Simulation summary

Task: estimate the r²SCAN+rVV10 result for AlB2-type UB2.
Answer: net magnetic moment 0.39 μB per atom

Task: estimate the r2SCAN result for α-SnS [Pnma, orthorhombic].
Answer: lattice constant a 11.335 Å, lattice constant b 3.954 Å and lattice constant c 4.557 Å
In the lab, it shows a = 11.188, b = 3.977, c = 4.318 Å (295 K, powder XRD, on the paper's own axes).

Q: What does r²SCAN+rVV10 give for orthorhombic Ruddlesden–Popper La4Ni3O10 [Cmce, orthorhombic]?
A: The formation energy is -2.76 eV per atom.

Q: What does revTPSS give for marcasite-type FeSe2 [Pnnm, orthorhombic]?
A: The isotropic shear modulus is 99.5 GPa, the isotropic Young's modulus is 238 GPa, the isotropic Poisson's ratio is 0.193, the elastic constant C11 is 237 GPa, the elastic constant C12 is 46.2 GPa and the elastic constant C13 is 92.0 GPa.